MACE-MPA-0 (machine-learned potential) predicts that Hg4ZnSSe4 (space group R3m) has a single-crystal elastic constant C44 of 12.08 GPa, a Poisson's ratio (Hill) of 0.354, an aggregate compressional wave velocity V_P of 2.975 km/s, a shear sound speed (polycrystalline) of 1.415 km/s and an elastic-constant Debye temperature T_D of 154.8 K.

r2SCAN+rVV10 predicts that monoclinic Ti2HfO6 (space group Cm, no. 8) has a hole effective mass (harmonic mean over directions) of 1.592 m_e.

PBE0 gives orthorhombic TiSiO4 (space group Cmmm, no. 65) (at 10 GPa) a calculated electronic band gap of 3.46 eV.

As measured, ZnBaO2 (P3121) has a volume of 17.00 Å³/atom (diffraction). DFT (r2SCAN) predicts that orthorhombic ZnBaO2 (space group Cmcm, no. 63) has a cell volume per atom of 15.5 Å³/atom.

MACE-MPA-0 (machine-learned potential) gives rhombohedral NbZrP2 (space group R3m, no. 160) (remark: without LO-TO splitting) a maximum zone-center phonon frequency (no LO-TO splitting) of 306 1/cm.

WC predicts that tetragonal HgZn2YMg (space group I-4m2, no. 119) has a density of states N(E) averaged over approximately E_F ± 0.2 eV of 0.582 states/eV per atom.

DFT (r2SCAN) predicts that tetragonal Ba2HFI2 (space group P-4m2, no. 115) has a ΔH_f of -2.40 eV/atom.

DFT (r2SCAN) gives tetragonal Zn2Ca3Eu (space group P4mm, no. 99) a ΔH_f of -0.18 eV/atom.

DFT (PBEsol) predicts that monoclinic ordered Ba1.5Sr0.5HfSe3S (space group C2, no. 5) has a B_0 of 32 GPa.

HSE06+D3 predicts that triclinic SiAsS (space group P-1, no. 2) (remark: without LO-TO splitting) has a maximum zone-center phonon frequency (no LO-TO splitting) of 558 1/cm.

HISS gives orthorhombic Zr4Sn3HfN2 (space group Fmmm, no. 69) a cell volume per atom of 19.2 Å³/atom.

r2SCAN+SOC predicts that tetragonal ordered Hf2.5Ti0.5Sn (space group I4/mmm, no. 139) has a ΔH_f of -0.26 eV/atom.

hybrid DFT (HSE06) predicts that Hf4ZnC2P (space group P-6m2) has a calculated electronic band gap of 0.00 eV.

DFT (r2SCAN) gives orthorhombic AuCs2Cl (space group Cmcm, no. 63) (-1.2% biaxial strain in the (001) plane) a strain energy of 0.823 meV per atom and a direction-averaged in-plane stress σ_ip (positive for tension) of -0.265 GPa.

DFT (PBEsol) gives orthorhombic ordered Mg0.8Zn0.2O (space group Immm, no. 71) (at 4 GPa) a cell volume per atom of 9.2 Å³/atom.

DFT (r2SCAN) gives tetragonal SiO2 (space group I-42d, no. 122) a highest zone-center phonon frequency of the computed cell of 1130 1/cm.